Computed values

## HgZnPb2As4 in I-4
PBEsol+D3(BJ) results
N(E) within ~0.2 eV of EF: 0.110 states/eV per atom

## PdCoO2 delafossite, +2.4% isotropic strain within the (0001) plane
r²SCAN results
volume: 10.6 Å^3/atom

## TiRh5 in Cmmm, at 15 GPa
PBEsol results
lowest ω_opt(Γ) (< 0 if imaginary): 160.8 cm^-1

## LaCu4Zn2 in I4/mmm
PET-OMat-S (machine-learned potential) results
remark: without LO-TO splitting
maximum zone-center phonon frequency (no LO-TO splitting): 233 cm^-1

## Ag4RhCu in I422
r²SCAN results
N(E) within ~0.2 eV of EF: 0.402 states/eV per atom

## Ta2Pb in Cmcm
LAK results
remark: doubtful: it includes the strain energy of another functional's geometry
enthalpy of formation: 0.48 eV/atom

## CaAl4As4Se in R3m
HSE06 results
enthalpy of formation: -0.81 eV/atom

## LaAlO3 in Imma, using the YAlO3 cell parameters
r²SCAN results
ε∞ (isotropic average): 4.449
long-wavelength refractive index n∞ averaged over polarisation directions: 2.109
observed: unstrained LaAlO3 (R-3c): refractive index 2 (at 1240 nm, spectroscopic ellipsometry); unstrained LaAlO3 (phase not stated): electronic permittivity 4